Calculated properties

SrCa3Sc2Ru2O12 (space group R3) by DFT-PBE (remark: doubtful) → magnetization M 0.30 μB/atom
SbAsNb₂O₈ (space group Pm, no. 6) by PBE+D3(BJ) → me* 1.72 m_e
BiSb₃Se₃Te₃ (space group Cm, no. 8) by MACE-MPA-0+D3(BJ) (machine-learned potential) → incompressibility 33 GPa
NaAgCl₂ (space group P3m1, no. 156), Mn_{Ag} defect (site 2 of 3), 1 in 9 by PET-OMat-S (machine-learned potential) → substitution energy E_sub 0.09 eV
HZO (HfZrO₄) (space group Pban, no. 50), In_{Hf} defect, 1 in 4 by WC (remark: doubtful: the moment doesn't fit the electron count, so bands are partly filled on this k-mesh) → calculated largest eigenvalue gap in the neighborhood of the Fermi level 3.895 eV, calculated highest occupied to lowest unoccupied eigenvalue gap 0.000 eV
Si₈C₅Ge₃ (space group P4̄, no. 81) by TASK → calculated largest eigenvalue gap in the neighborhood of the Fermi level 0.703 eV, calculated highest occupied to lowest unoccupied eigenvalue gap 0.703 eV
chromium thiophosphate (CrPS₄) (space group C2/m, no. 12) by B3LYP → calculated largest eigenvalue gap in the neighborhood of the Fermi level 2.492 eV, calculated highest occupied to lowest unoccupied eigenvalue gap 2.492 eV, maximum local spin moment 3.002 μB; vs observed: optical gap = 1.4 eV (optical absorption edge), ordered moment = 2.8 μB (for Cr, give or take 0.1, at 3 K, by neutron diffraction, on a powder)
In₂AlP₂Sb (space group Imm2, no. 44), (100) facet, 6.3 Å film by PBEsol+D3(BJ) (remark: doubtful: it includes the strain energy of another functional's geometry) → surface energy γ 0.93 J m-2